Simulation summary

DFT-PBEsol predicts that Rb₂SrCdSb₂ [P4̄m2, #115] has an atomic volume of 38 A^3/atom.
r2SCAN+D3(BJ)+SOC predicts that A15 V3Pd [Pm-3n] has a near-Fermi-level density of states (DOS, window half-width ≈ 0.2 eV) of 1.486 states/eV per atom.
TASK gives HfZrTaS6 [P3m1] a near-Fermi-level density of states (DOS, window half-width ≈ 0.2 eV) of 0.258 states/eV per atom.
DFT-r2SCAN predicts that AgCuSnTe3 [P21/m] (-0.8% uniaxial strain along [100]) has a near-Fermi-level density of states (DOS, window half-width ≈ 0.4 eV) of 0.441 states/eV per atom, a ΔE vs. the undeformed cell of 0.396 meV atom⁻¹ and a tension-positive uniaxial stress of -0.530 GPa.
DFT-PBEsol gives La₄RhZn₃ [Pmm2, #25] a D_calc of 7.087 g cm⁻³, an average nearest-neighbor distance ⟨dNN⟩ of 2.862 Å, an a-axis lattice constant of 3.926 Å, a lattice constant b of 4.565 Å, a unit-cell parameter c of 11.17 Å and an average Zn-site bond length (first coordination sphere) of 2.912 Å.
PBEsol+DMFT gives ScCu₂O₄ [I4₁/a, #88] a maximum PM-phase persistent d-shell moment of 0.332 μ_B, a highest instantaneous on-site magnetic moment of the d electrons of 0.861 μ_B and a quasiparticle mass renormalisation of 2.039.
SCAN gives C₂H₅O₃Re [P2₁/c, #14] (external pressure of 6 GPa) a theoretical band-gap energy of 3.6 eV.
DFT-r2SCAN predicts that CaSn₂Te₃ [P3̄m1, #164] (+2% equibiaxial strain in (0001), other strain components zero) has a conduction-band effective mass of 0.19 m₀.
DFT (LDA) gives KSc₂Cl₆ [P3̄1m, #162] (remark: doubtful: it includes the strain energy of another functional's geometry) an enthalpy of formation of -2.3 eV/atom.
DFT-r2SCAN gives Ba₂CdPBi [Cmc2₁, #36] (remark: doubtful: this method may have relaxed the cell to another structure than the given one) a conduction-band effective mass of 0.57 m₀.
DFT (LDA) predicts that gallium(II) sulfide [R3̄m, #166] (biaxially strained by +1% in the (101̄0) plane) has a theoretical band-gap energy of 1.4 eV. As measured, GaS (3-layer polytype, R-3m) has a band gap of 2.55 eV (film, room-temperature photoluminescence).
HSE06+D3(BJ) predicts that TlHO [P1̄, #2] (constrained to the InHO lattice) has a theoretical minimum direct band gap of 0.904 eV.